Simulation summary

Sc2Bi2AsCl (space group P3m1) | PBE+D3(BJ) | volume 25.1 Å³ per atom
ZnSnO2 (space group P4/nmm) | DFT (LDA) | volume 13.7 Å³ per atom
BiFe2AlO6 (space group R3), -0.8% equibiaxial strain in (0001) | DFT-PBE | volume 11.2 Å³ per atom
ZrSiS (space group P4/nmm) | DFT-r2SCAN | volume 17.1 Å³ per atom; vs experiment: volume 16.95 Å³/atom (diffraction)
Li2LuIn (space group Fm-3m) | DFT-PBE | volume 19.4 Å³ per atom
NiCu3Al4 (space group P4/mmm) | DFT-PBEsol | volume 12.6 Å³ per atom
cubic perovskite CsCdCl3 | PET-OMAD-S+D3(BJ) (machine-learned potential) | volume 27.3 Å³ per atom; vs experiment: volume 28.12 Å³/atom (diffraction)
MgZnIn4O8 (space group F-43m) | MACE-MPA-0 (machine-learned potential) | volume 13.2 Å³ per atom
AlGaNAs (space group Pm) | PET-OMat-S (machine-learned potential) | volume 17.0 Å³ per atom
Sc2InGa2N5 (space group Immm), at 6 GPa | DFT-PBEsol | volume 10.6 Å³ per atom
fluorite-type AuGa2 | WC | volume 19.0 Å³ per atom; vs experiment: volume 18.57 Å³/atom (diffraction)
LiLaAg4Ge4 (space group P4mm) | DFT-PBEsol | volume 20.1 Å³ per atom
NbWCr2N2 (space group P4/nmm) | MACE-MPA-0 (machine-learned potential) | volume 11.0 Å³ per atom
As2O3 (space group Pccn) | PET-OMAD-S+D3(BJ) (machine-learned potential) | volume 14.2 Å³ per atom; vs experiment: As2O3 (P21/c): volume 15.30 Å³/atom (diffraction)
LaMn2Si2 (space group I4/mmm) | PET-OMat-S (machine-learned potential) | volume 17.1 Å³ per atom; vs experiment: volume 18.03 Å³/atom (diffraction)
MoS2 (space group P2_1/m) | rev-vdW-DF2 | volume 18.1 Å³ per atom; vs experiment: MoS2 (R3m): volume 17.68 Å³/atom (diffraction)